Computed values

| compound | symmetry | system | measured | theory | average volume per atom [Å3/atom] |
|---|---|---|---|---|---|
| chalcopyrite AGSe | - | - | volume = 24.26 Å³/atom (diffraction) | DFT (PBEsol) | 24.3 |
| InS2Sc | P63/mmc | - | - | N12 | 21.5 |
| Cd2SeTe | R3m | - | - | PET-MAD-S 1.6 (machine-learned potential) | 32.0 |
| Al6Ba2BiSb | Amm2 | - | - | HISS | 26.1 |
| CsHO | Cmc21 | +1.5% biaxial strain in the (001) plane | - | r2SCAN meta-GGA | 18.8 |
| As2Ga3InSb2 | Pm | - | - | PET-OMAD-S (machine-learned potential) | 26.9 |
| Y2Mn4SnSi3 | Amm2 | - | - | SevenNet-l3i5 (machine-learned potential) | 16.8 |
| CdPd3 | Pm-3m | - | - | PET-MAD-S 1.6 (machine-learned potential) | 15.8 |
| CuGaMg | P-62m | - | - | HSE06 hybrid DFT | 16.4 |
| KNaAsH | P3m1 | - | - | vdW-DF2 | 26.2 |
| L12 InNi3 | - | uniaxial strain ∥ [110]: -1% | - | r2SCAN meta-GGA | 12.6 |
| PdSn | P63/mmc | - | PdSn (Pnma): volume = 18.74 Å³/atom (diffraction) | HSE06 hybrid DFT | 20.0 |